Calculated properties

Formula, Symmetry, Method, Result, experimental value
ZrTaNbB4, Imm2, GGA-PBE, magnetization M 0.00 μB/atom, -
orthorhombic SrCaGe, Pnma, r²SCANh, r²SCANh bandgap Eg 1.09 eV, -
triclinic Ba2YGaTe5, P-1, r²SCAN, magnetization M 0.00 μB/atom, -
orthorhombic RbCH4(HF2), Imm2, HSE06, computed smallest direct gap 8.59 eV, -
hexagonal GdRh5H3, P-6m2, r²SCAN, highest magnetic moment on any atom 6.94 μB; μ_0M_s 0.00 T; absolute spin polarisation at the Fermi level 0.0 %; energy of the lowest non-ferromagnetic order relative to the ferromagnetic state -2 meV per magnetic atom, -
monoclinic Rb2TiVF6, C2/m, HSE06, mean atomic volume 17.9 Å^3/atom, -
orthorhombic CdZnS2, Pmc2_1, r²SCAN+rVV10, exothermicity of the O2 uptake reaction 3.98 eV per molecule; relative mass taken up as O2 in the first step 26.5 %, -
monoclinic BiAlO3, Cm, r²SCAN+rVV10, magnetization M 0.00 μB/atom, -
orthorhombic Si3As2P, Amm2, r²SCAN, formation energy -0.12 eV per atom, -
monoclinic Co2Mn3F10, C2/m, r²SCAN+U, highest magnetic moment on any atom 4.28 μB; μ_0M_s 0.06 T; energy of the lowest non-ferromagnetic order relative to the ferromagnetic state -22 meV per magnetic atom, -
hexagonal Th5Sn3, P6_3/mcm, r²SCAN, magnetization M 0.00 μB/atom, -
rhombohedral ZrVF6, R-3, r²SCAN+U, mean atomic volume 16.9 Å^3/atom, ZrVF6 (Fm-3m): volume = 16.74 Å³/atom (diffraction)
CsOsO4, I41/a, r²SCAN, theoretical density 4.96 g/cm³; energy relative to the most stable decomposition products -27 meV atom⁻¹; crystal binding energy relative to isolated atoms 4.76 eV per atom, -
orthorhombic Cs2CoBr4, Pnma, r²SCAN+U+rVV10, magnetization M 0.00 μB/atom, -
tetragonal Os4Pt4In2P, P4/mmm, r²SCAN, theoretical density 17.48 g/cm³; energy relative to the most stable decomposition products 389 meV atom⁻¹; crystal binding energy relative to isolated atoms 5.76 eV per atom; N(EF) 0.64 per eV per atom, -
orthorhombic NiPt, Pnma, GGA-PBE, mean atomic volume 13.5 Å^3/atom, -